DFT results

According to MACE-MPA-0+D3(BJ) (machine-learned potential), La2Si2O7 (Fd-3m) (remark: without LO-TO splitting) has a highest zone-center phonon of 687 cm⁻¹.
According to revTPSS, W3Mo2 (Fmmm) has a computed band gap of 0.00 eV.
According to DFT-PBE, tetragonal GeO2 has a hole mass (harmonic mean over directions) of 1.344 m_e.
According to rVV10, SnGeSSe (Pm) (+3% biaxial strain in the (001) plane) has a volume of 26.7 Å³ per atom.
At the DFT-PBE level, Sn5SSe4 (R-3m) shows a volume of 27.6 Å³ per atom.
According to DFT-PBEsol, chalcopyrite CuGaSe2 (I-42d) (at 2 GPa) has a computed smallest direct gap of 0.204 eV. Measurements on CuGaSe2 (I-42d) at ambient pressure find a band gap of 1.7 eV (experimental value quoted from Samanta).
At the RPBE+U level, Na2NiTiO4 (P2/m) shows a magnetic moment of 0.25 μB per atom.
At the SevenNet-0 (machine-learned potential) level, BC8 Sn shows a volume of 33.2 Å³ per atom. In the lab, Sn (I41/amd) shows a volume of 27.06 Å³/atom (298 K, diffraction).
At the DFT-PBE level, HfMn6Ge6 (P6/mmm) shows a density of states within about 0.4 eV of the Fermi level of 0.561 states/eV per atom, a spin polarisation near the Fermi level of 7.46 % and a largest spin moment on one atom of 1.956 μB.
At the DFT-PBE level, KGaF4 (I-4m2) (remark: without LO-TO splitting) shows a highest zone-center phonon of 590 cm⁻¹.
According to DFT-PBE, CaTiO3 (P4mm) has a volume of 12.7 Å³ per atom. Experimentally, CaTiO3 (Pnma) has a volume of 11.18 Å³/atom (diffraction).
According to DFT-PBEsol, PtGe2 (Pnnm) (+4.5% shear strain between [010] and [100]) has a density of states within about 0.2 eV of the Fermi level of 0.366 states/eV per atom.
According to DFT-PBE, TaVN2 (P-6) (-2% biaxial strain in the (0001) plane) has a volume of 10.3 Å³ per atom.
According to WC, ScHf3 (P63/mmc) (+1.6% uniaxial strain along [0001]) has a density of states within about 0.2 eV of the Fermi level of 0.766 states/eV per atom.
According to PET-MAD-S 1.6 (machine-learned potential), Ti3AlC2 MAX phase (+3% uniaxial strain along [0001]) has an energy relative to the unstrained cell of 9.487 meV/atom and a uniaxial stress, positive in tension of 7.838 GPa.
According to DFT (LDA), Hg2ClI (I4mm) (+3% uniaxial strain along [110]) (remark: without LO-TO splitting) has a highest zone-center phonon of 248 cm⁻¹.